compound & space group & case & functional & remark & total magnetic moment per atom [Bohr magnetons per atom] & expt. \\
\hline
ScFe₂CrN & P4/mmm & - & DFT (r2SCAN) & - & 0.34 & - \\
BiPt₄Dy₄Sb₃ & P4̄3m & - & DFT (r2SCAN) & - & 1.62 & - \\
GdSrO₄ & Cm & lattice fixed to that of SrLaO₄ & TM & doubtful: the cells may be in different spin or electronic states, so their differences needn't come from the stated change & 1.00 & - \\
TiV₂S₅Te & P3m1 & - & HISS & - & 0.24 & - \\
RuAu₂Br₆ & R3̄ & lattice fixed to that of Ag₂RuBr₆ & rVV10 & - & 0.14 & - \\
Al₂AgCuCo₄ & Cmmm & (001) plane strained biaxially by +4.5% & DFT (LDA) & - & 0.56 & - \\
PtMn₂Ge & P4/mmm & -1.2% strain applied along the [100] axis & DFT (PBEsol) & - & 1.23 & - \\
Mn2CoSn & F-43m & - & PBEsol+SOC & - & 1.93 & saturation moment per atom = 0.745 μB (polycrystal, 5 K, SQUID) \\
VMg₂I₆ & P3̄1m & - & DSH & - & 0.33 & - \\
Pb₂Fe & Fmmm & - & HISS & - & 0.00 & - \\
L12 PtCo₃ & - & - & optB86b-vdW & - & 1.36 & - \\
Tl₂VF₄ & I4/mmm & - & HISS & - & 0.43 & - \\